When Cd4Br3Cl5 in R3m is calculated with HSEsol, the formation energy per atom is -1.2 eV per atom.
We ran r²SCAN+rVV10 on barium iron oxide (BaFe2O4) in P6322 and found that its crystal density is 4.70 g/cm³, its signed distance to the hull of all other phases (positive above) is 18 meV per atom and its atomization energy per atom is 5.53 eV per atom. Experimentally, BaFe2O4 (hexagonal, P63/mmc) has a density of 4.78 g/cm³ (298 K, X-ray).
We ran r²SCAN+rVV10 on palladium chloride (PdCl2) in C2/m and found that its computed smallest valence-to-conduction band separation at the same k-point is 1.21 eV.
When manganese vanadium oxide (MnVO3) in Cc is calculated with PBE+U, the magnetic moment is 0.0 μB/atom.
We ran r²SCAN on c-BN and found that its computed energy gap is 5.0 eV. Measurements on BN (F-43m) find a band gap of 6.17 eV (cubic, single crystal, indirect, derived from free exciton emission, cathodoluminescence).
When LiUO3 in Cmcm is calculated with r²SCAN, the compression modulus is 169 GPa.
We ran r²SCAN+rVV10 on barium lead bromide (BaPbBr4) in P2/c and found that its volume per atom is 36 Å^3/atom.
When cesium lead fluoride (Cs5Pb3F15) in P63mc is calculated with r²SCAN+rVV10, the computed energy gap is 2.2 eV.
When sodium thallium lanthanum fluoride (NaTl2LaF6) in C2/c is calculated with r²SCAN+rVV10, the compression modulus is 33 GPa.
We ran r²SCAN on iron osmium silicide (FeOsSi2) in P4/mmm and found that its magnetic moment is 0.0 μB/atom.
When nitratine (NaNO3) in R-3c is calculated with r²SCAN+rVV10, the crystal density is 2.38 g/cm³, the signed distance to the hull of all other phases (positive above) is -254 meV per atom and the atomization energy per atom is 3.94 eV per atom. As measured, it has a density of 2.261 g/cm³ (soda-niter) and a cohesive energy of 1795.4 kJ/mol (enthalpy of atomisation at 298 K).
We ran GGA-PBE on cesium selenide (Cs2Se) in P42/mnm and found that its volume per atom is 62 Å^3/atom.
We ran GGA-PBE on cesium oxide (Cs2O) in Pnma and found that its volume per atom is 37 Å^3/atom. In the lab, Cs2O (R-3m) shows a volume of 33.10 Å³/atom (diffraction).
When Li3Bi2O2F5 in Cmc21 is calculated with r²SCAN, the magnetic moment is 0.0 μB/atom.
When cesium bismuth oxide (CsBiO2) in P21/c is calculated with r²SCAN, the crystal density is 6.62 g/cm³, the signed distance to the hull of all other phases (positive above) is 44 meV per atom and the atomization energy per atom is 3.57 eV per atom.
When rubidium zinc antimonide (RbZnSb) in P63/mmc is calculated with r²SCAN+rVV10, the crystal density is 4.59 g/cm³, the signed distance to the hull of all other phases (positive above) is -95 meV per atom and the atomization energy per atom is 2.26 eV per atom.
When orthorhombic Ca2Ge is calculated with HSE, the computed smallest valence-to-conduction band separation at the same k-point is 0.75 eV, the crystal density is 3.00 g/cm³ and the signed distance to the hull of all other phases (positive above) is -66 meV per atom.
We ran GGA-PBE on the Cs-Sr-Ca-Bi compound Cs2SrCaBi2 in Pccm and found that its computed energy gap is 0.8 eV.
When strontium magnesium molybdenum oxide (SrMg2Mo3O12) in R-3c is calculated with r²SCAN+U, the volume per atom is 17 Å^3/atom.
We ran r²SCAN on ScB3O6 in P63/m and found that its volume per atom is 13 Å^3/atom.
We ran r²SCAN+U+rVV10 on titanium vanadium chloride (TiV2Cl6) in Pnn2 and found that its computed energy gap is 2.0 eV.
We ran r²SCAN on AlP3O9 in P21/c and found that its optical dielectric constant is 2.05.
We ran r²SCAN on sodium copper niobium sulfide (NaCuNb2S4) in R3m and found that its magnetic moment is 0.0 μB/atom.
We ran r²SCAN on Sr3MoO6 in R-3 and found that its crystal density is 4.74 g/cm³, its signed distance to the hull of all other phases (positive above) is 27 meV per atom and its atomization energy per atom is 5.65 eV per atom.
We ran r²SCAN+U on strontium nickel cobalt oxide (Sr2NiCoO5) in Ima2 and found that its volume per atom is 13 Å^3/atom.
We ran r²SCAN+U on LiNiO2 in I41/amd and found that its formation energy per atom is -1.5 eV per atom. In the lab, LiNiO2 (R-3m) shows a formation enthalpy of -593.2 kJ/mol (powder, 298 K, high-temperature oxide melt drop solution calorimetry).
We ran HSEsol on strontium copper scandium selenide (SrCuScSe3) in P21/m and found that its computed smallest valence-to-conduction band separation at the same k-point is 1.24 eV, its crystal density is 5.26 g/cm³ and its signed distance to the hull of all other phases (positive above) is 5 meV per atom.
We ran r²SCAN+U on barium iron oxide (BaFe3O6) in C2/m and found that its formation energy per atom is -1.9 eV per atom.
We ran HSE on Ag3PSe4 in Pmn21 and found that its computed energy gap is 1.4 eV.
When NH4Br3 in Cm is calculated with HSE, the computed energy gap is 2.7 eV.
We ran HSE on barium gallium arsenide (BaGa2As2) in P21/c and found that its computed energy gap is 1.7 eV.
When AuSi2P3 in Cc is calculated with r²SCAN, the formation energy per atom is -0.2 eV per atom.